Computed values

NbO4V (space group #65), +3% [010] uniaxial strain by GGA-PBEsol → calculated E_g 0.00 eV
cotunnite-type CaF2, -1% [010] uniaxial strain by r²SCAN → V/N 12.3 A^3/atom [experiment: unstrained CaF2 (Fm-3m): volume 13.59 Å³/atom (diffraction)]
MoTi (space group #221) by WC → electronic density of states near the Fermi level (within about 0.2 eV) 1.716 states/eV per atom, average Fermi velocity 4.176 10⁵ m/s, ΔE relative to Cmmm 43.42 meV/atom
Co4N (space group Pm-3m), on the lattice of Mn4N by GGA-PBEsol → magnetic moment 1.24 Bohr magnetons per atom